When a neutral iridium monovacancy (site 1 of 3) in Sc3Ir2Co [P-3m1] (36-atom cell) is calculated with DFT-PBEsol, the density of states within about 0.4 eV of the Fermi level is 0.415 states/eV per atom, the net spin moment of the cell is 0.000 μB and the largest spin moment on one atom is 0.000 μB.
When a (11-20)-oriented surface of MgHf2C [R-3m] (8.1 Å film) is calculated with r2SCAN+SOC, the work function is 3.4 eV.
When Sc substituting for Lu in LuCo3B2 [P6/mmm] (1 in 6) is calculated with OFR2 (remark: doubtful: it includes the strain energy of another functional's geometry), the substitution energy is -0.1 eV.
When HfZrVTe6 [Cm] is calculated with v2-sregTM, the density of states within about 0.4 eV of the Fermi level is 0.451 states/eV per atom, the spin polarisation near the Fermi level is 48.36 % and the largest spin moment on one atom is 1.631 μB.
When phosphorus on the oxygen site (site 4 of 4) in NbVO5 [Pnma] (1 in 20) is calculated with GW (G₀W₀@r2SCAN), the theoretical widest gap near the Fermi level is 1.895 eV and the theoretical gap between filled and empty levels is 1.895 eV.
We ran DFT-PBEsol on WTi5C4Si2 [P3m1] and found that its density of states within about 0.4 eV of the Fermi level is 0.306 states/eV per atom.
We ran PET-OMat-S (machine-learned potential) on Au2Ag7 [P-62m] and found that its shear modulus (Hill average) is 20.27 GPa, its Young's modulus (Hill average) is 56.83 GPa, its elastic constant C11 is 136.3 GPa, its elastic constant C12 is 88.22 GPa, its elastic constant C13 is 68.09 GPa and its elastic constant C33 is 145.5 GPa.
We ran r2SCAN+D3(BJ)-ATM on a (100)-oriented surface of LaAg2Al2 [P4/nmm] (13.2 Å film) and found that its work function is 3.8 eV.
When arsenic on the antimony site (site 1 of 2) in Y8Sb3Te4 [C2/m] (1 in 6) is calculated with PET-OMAD-S (machine-learned potential), the substitution energy is -0.8 eV.
We ran DFT (r2SCAN) on the (110) surface of Ga3PAs2 [C2221] (10.6 Å film) and found that its ionization potential is 5.1 eV.
We ran AM05 on indium on the calcium site in CaRuO3 [P6322] (1 in 6) (remark: doubtful: it includes the strain energy of another functional's geometry) and found that its substitution energy is 4.2 eV.
When phosphorus on the oxygen site (next to 4 Sc) in ScO2 [C2/m] (1 in 16) is calculated with r2SCAN+D3(BJ)-ATM, the substitution energy is 5.1 eV.
When aluminum on the boron site in NaBH4 [P42/nmc] (1 in 8) is calculated with hybrid DFT (HSE06) (remark: doubtful: it includes the strain energy of another functional's geometry), the substitution energy is 1.5 eV.
We ran DFT-PBEsol on nickel on the palladium site (site 2 of 3) in Hf3Pd5 [P4/mmm] (1 in 20) and found that its substitution energy is 0.6 eV.
We ran DFT (r2SCAN) on zinc on the gallium site in Mg4RhGa [I4/mcm] (1 in 4) and found that its density of states within about 0.4 eV of the Fermi level is 0.366 states/eV per atom.
When CsRbK2Ca4Sb4 [I4mm] is calculated with vdW-DF2, the volume is 43 Å³ per atom.
We ran SevenNet-l3i5 (machine-learned potential) on CrRh5 [Cmmm] and found that its energy of formation is -0.1 eV per atom.
When Au2AgAl [P4/mmm] is calculated with PET-OMat-S (machine-learned potential) (remark: without LO-TO splitting), the top optical phonon is 231 cm⁻¹.
When a neutral palladium monovacancy (site 4 of 4) in Pd9CuIn2 [P4/mmm] (24-atom cell) is calculated with DFT-PBEsol, the density of states within about 0.4 eV of the Fermi level is 0.798 states/eV per atom.
When Co2Si [P63/mmc] is calculated with DFT (r2SCAN), the volume is 10 Å³ per atom. Experiment gives Co2Si (Pnma) a volume of 10.89 Å³/atom (diffraction).
We ran PET-OMAD-S (machine-learned potential) on La6GeSe5 [C2/m] (remark: without LO-TO splitting) and found that its top optical phonon is 162 cm⁻¹.
When Sc4C2SbP [Amm2] is calculated with OFR2, the density of states within about 0.4 eV of the Fermi level is 0.251 states/eV per atom.
When a (110)-oriented surface of Mg2Ga2Al3 [C2/m] (11.2 Å film) is calculated with DFT-PBEsol (remark: doubtful), the density of states within about 0.2 eV of the Fermi level is 0.349 states/eV per atom.
We ran EAM (force field) on Fe6Pt5Ni [Immm] and found that its shear modulus (Hill average) is 49.12 GPa, its Young's modulus (Hill average) is 135.9 GPa, its Poisson's ratio (Hill average) is 0.383, its longitudinal speed of sound in a polycrystal is 4.132 km/s, its transverse speed of sound in a polycrystal is 1.799 km/s and its elastic Debye temperature is 260.8 K.
We ran DFT-PBEsol on tellurium on the sulfur site in NaHS [R3m] (1 in 12) and found that its substitution energy is 1.2 eV.
When a neutral gallium monovacancy in MgZrGa2 [P4/mmm] (32-atom cell, from the pure elements) is calculated with r2SCAN+D3(BJ)-ATM, the defect formation energy is 1.7 eV.
We ran DFT-PBEsol on Na2BeGeSe4 [I-4] and found that its hole mass (harmonic mean over directions) is 0.468 m_e, its elastic constant C11 is 71.75 GPa, its elastic constant C12 is 26.10 GPa, its elastic constant C13 is 27.19 GPa, its elastic constant C33 is 28.72 GPa and its elastic constant C44 is 18.67 GPa.
When vanadium on the niobium site (site 1 of 3) in Nb10Ga6C [P-31m] (1 in 30) is calculated with mTASK, the density of states within about 0.4 eV of the Fermi level is 0.491 states/eV per atom.
We ran GAM on the (10-10) surface of Zn6S5Se [P31m] (17.2 Å film) and found that its electron affinity is 3.5 eV.
When bismuth on the titanium site (site 3 of 4) in Ti5Nb3CN7 [Cm] (1 in 10) is calculated with v2-sregTM, the density of states within about 0.4 eV of the Fermi level is 0.387 states/eV per atom.
When PtSnMoS6 [P312] is calculated with DFT (LDA) (remark: doubtful: it includes the strain energy of another functional's geometry), the energy of formation is -0.5 eV per atom.
When a (001)-oriented surface of Fe4B3 [C2/c] (3.7 Å film) is calculated with DFT-PBEsol, the density of states within about 0.2 eV of the Fermi level is 0.840 states/eV per atom, the spin polarisation near the Fermi level is -37.05 % and the largest spin moment on one atom is 2.223 μB.